Simulation summary

γ-Si3N4; r²SCAN+D3(BJ); mean atomic volume 8.2 Å³/atom [measured: Si3N4 (P63/m): volume 10.39 Å³/atom (150 K, diffraction)]
Mg2SnGeO6 (R3); PBEsol; mean atomic volume 10.5 Å³/atom